Zr3PSe3 (P2_1/m, no. 11) by r²SCAN → ⟨ε_2^inter⟩ (800–2500 nm) 16
Ni3PtSi4 (P2_1/m, no. 11) by r²SCAN → elastic modulus c46 -6.8 GPa
LaPO4 (I41/a) by r²SCAN → formation energy per atom -3.24 eV per atom; vs experimental value: LaPO4 (P21/c): formation enthalpy -1994 kJ/mol (powder, 298 K, oxide melt solution calorimetry)
C27H29NO6S (P1, no. 1) by r2SCAN+rVV10 → calculated E_g^dir 3.40 eV
SrMg2MnH8 (P-3m1) by HSE → calculated energy band gap 2.46 eV
In3VCl6 (P2_1/c, no. 14) by r2SCAN+U+rVV10 → μ_0M 0.088 T
MgAg6Ga (P-1, no. 2) by r²SCAN → DOS at E_F 0.33 per eV per atom
YIr2Ge4 (Pnma, no. 62) by r²SCAN → average volume per atom 17.2 Å³/atom
MnNiIrGa (I-4m2, no. 119) by r²SCAN (remark: metallic, and in good metals electrons carry most of the heat) → bulk-to-shear modulus ratio 2.46, longitudinal sound velocity 5.07 km s⁻¹, v_t 2.60 km s⁻¹, v_m 2.92 km s⁻¹, Debye temperature T_D 369 K, κ_L,min 1.0 W/m-K
Mg6NiPt5 (Cmmm, no. 65) by r²SCAN → small-sphere absorption in water over the 400–700 nm range 19 μm²/μm³, small-sphere absorption in water over the 700–1350 nm range 4.7 μm²/μm³
NaAsS2 (P2_1/c, no. 14) by r²SCAN → bulk-to-shear modulus ratio 2.00, longitudinal sound velocity 3.36 km s⁻¹, v_t 1.84 km s⁻¹, v_m 2.05 km s⁻¹, Debye temperature T_D 213 K, κ_L,min 0.48 W/m-K
Rb3La2HoTe6 (C2/m, no. 12) by r2SCAN+rVV10 → hole effective mass along the a axis 0.52 m₀, hole effective mass along the b axis 0.52 m₀, effective mass of holes along c* 2.7 m₀
BaPd2Sn5 (Immm, no. 71) by r²SCAN → number of 5p electrons per barium atom in filled states 6.0, centre of gravity of the occupied Ba 5p states with respect to the Fermi energy -14.37 eV, number of 4d electrons per palladium atom in filled states 9.4, centre of gravity of the occupied Pd 4d states with respect to the Fermi energy -3.60 eV, number of 5s electrons per tin atom in filled states 1.6, centre of gravity of the occupied Sn 5s states with respect to the Fermi energy -7.10 eV
Cs2MoI4Cl2 (P-1, no. 2) by r2SCAN+U+rVV10 → effective DOS N_v (T = 300 K) 1.8e+20 cm^-3, VB1–VB2 splitting in the spin channel of the VBM 0.21 eV, depth of the opposite-spin valence-band top below the VBM 0.06 eV
claudetite II (As2O3) by r2SCAN+rVV10 → bulk-to-shear modulus ratio 1.51, longitudinal sound velocity 3.11 km s⁻¹, v_t 1.84 km s⁻¹, v_m 2.04 km s⁻¹, Debye temperature T_D 241 K, κ_L,min 0.60 W/m-K; vs experimental value: As2O3 (phase not stated): Debye temperature 140 K (measured at about half the Debye temperature)
TiTaNiPt (P4mm) by r²SCAN → real part of the dielectric constant at a wavelength of 633 nm -0.54, Im(ε) at 633 nm 26
cubic double perovskite Sr2NiMoO6 by r2SCAN+U → EFG asymmetry (Mo) 0.00, modulus of the molybdenum nuclear quadrupole coupling e²Qq/h 0.053 MHz, highest NQR transition frequency for Mo 0.016 MHz, electric field gradient (EFG) V_zz at oxygen nuclei 2.63 ×10²¹ V/m², EFG asymmetry (O) 0.00, modulus of the oxygen nuclear quadrupole coupling e²Qq/h 1.63 MHz
Ca2SnS4 (Pbam) by r2SCAN+SOC → spin splitting ΔE_VB 0.00 meV, k-linear spin-splitting coefficient of the valence band 0.00 eV Å, SOC-induced conduction-band spin splitting 0.00 meV, conduction-band spin-splitting coefficient α 0.00 eV Å
ZnIn (P2_1/m, no. 11) by r²SCAN → number of 3d electrons per zinc atom in filled states 10, centre of gravity of the occupied Zn 3d states with respect to the Fermi energy -7.77 eV, number of 5s electrons per indium atom in filled states 1.5, centre of gravity of the occupied In 5s states with respect to the Fermi energy -5.09 eV, number of 5p electrons per indium atom in filled states 2.4, centre of gravity of the occupied In 5p states with respect to the Fermi energy -3.37 eV
Ba3Zn4Ge4 (Immm) by r²SCAN → NN Zn–Ge separation 2.51 Å, NN Ba–Zn separation 3.38 Å
Tb3DyN4 (Pm-3m) by HSE (remark: 4f levels left out) → calculated E_g^dir 0.81 eV
ScTaRu (Cmcm) by r²SCAN → electric field gradient (EFG) V_zz at scandium nuclei -1.49 ×10²¹ V/m², EFG asymmetry (Sc) 0.60, modulus of the scandium nuclear quadrupole coupling e²Qq/h 7.94 MHz, highest NQR transition frequency for Sc 1.64 MHz, electric field gradient (EFG) V_zz at tantalum nuclei -12.9 ×10²¹ V/m², EFG asymmetry (Ta) 0.16
Sr(SeH)Br (C2/m, no. 12) by r2SCAN+rVV10 shifted to the HSE06 gap → real part of the refractive index for E ∥ b at 589 nm 1.85, refractive index at 589 nm in a direction 34° from the a axis 1.86, principal refractive index at 589 nm (axis inclined 21° to c) 1.88
Ba2ScPd3Sb4 (P-4m2, no. 115) by r2SCAN+rVV10 → L* 69, CIELAB a* (+ red, − green) -2, b* -2, chroma in the CIE L*a*b* colour space 3